Computed values

Crystal, Space group, Case, experimental value, Theory, Remark, Volume [Å³ per atom]
ZnGe3O4, Pmm2, -, -, rVV10, -, 15.6
CsRbTlInO4, P2/m, -, -, MACE-MPA-0 (machine-learned potential), -, 17.6
K2GaCoO4, Pm, -, -, DFT-PBEsol, -, 17.4
Sn2Cd2ZnTe5, R3m, -, -, r2SCAN+D3(BJ)-ATM, -, 37.0
Ag2O3, Fdd2, -2% biaxial strain in the (100) plane, unstrained Ag2O3 (Fdd2): volume 12.36 Å³/atom (diffraction), MACE-MPA-0 (machine-learned potential), -, 13.1
ZrS2, P21/c, -, -, DFT-r2SCAN, -, 20.7
Sr3CaSe4, Cmmm, -, -, DFT-HSE06, -, 29.7
Ir4Sn7Pb, P-43m, -, -, DFT-HSE06, -, 21.7
MgCdS2, Pmmn, -, -, DFT-r2SCAN, -, 19.0
RbScTe2, P63/mmc, +1.6% biaxial strain in the (0001) plane, -, DFT-r2SCAN, -, 35.0
Cu4TiS4, I-42m, -, -, DFT-HSE06, -, 17.7
AlB2P3, P3m1, at 2.5 GPa, -, DFT-r2SCAN, -, 14.1
Hf2Zr2CN3, P-3m1, -, -, HSE03, -, 12.0
Cs2CdSeS, Ima2, -, -, MACE-MPA-0 (machine-learned potential), -, 38.0
NbW4Mo, P3m1, -, -, r2SCAN+rVV10, -, 16.1
Ga2BiSbO8, Cmmm, -, -, SevenNet-0 (machine-learned potential), -, 11.8
Ti3C2Ge, P63/mmc, +0.8% biaxial strain in the (0001) plane, -, r2SCAN+SOC, -, 12.4
ScPtNiGa, P-6m2, -, -, HISS, -, 15.7
In3GaN4, R3m, -, -, DFT-PBEsol, -, 14.5
Sr3Bi2, R-3, -, -, DFT-r2SCAN, -, 40.5
PNO, Cc, +1% biaxial strain in the (001) plane, -, PET-OMat-S+D3(BJ) (machine-learned potential), -, 12.6
Pd7In, I4/mmm, -, -, DFT-r2SCAN, -, 15.4
K2SCl6, C2/m, -, -, DFT-PBEsol, -, 25.0
ScIn3AlN5, R3m, -, -, r2SCAN+D3(BJ), -, 14.2
Sn3GeSi6, R3m, -, -, GFN1-xTB (tight binding), -, 24.8
Pb2Ge3C, Cm, -, -, r2SCAN+rVV10+SOC, -, 23.5
In5As2P3, R3m, -, -, SCAN+rVV10, -, 26.4
Cu2CrO2, P-3m1, -, -, PBEsol+U, not the ground state, 11.1
Ba2BiSbO5, P21, -, -, DFT-PBEsol, -, 17.8
FrPdH2, Cmcm, -, -, HISS, -, 23.5
SrNiPtZn2, Cmcm, -, -, MACE-MPA-0 (machine-learned potential), -, 19.2
Ta2Nb5, I4/mmm, -, -, r2SCAN+D3(BJ)-ATM, -, 17.8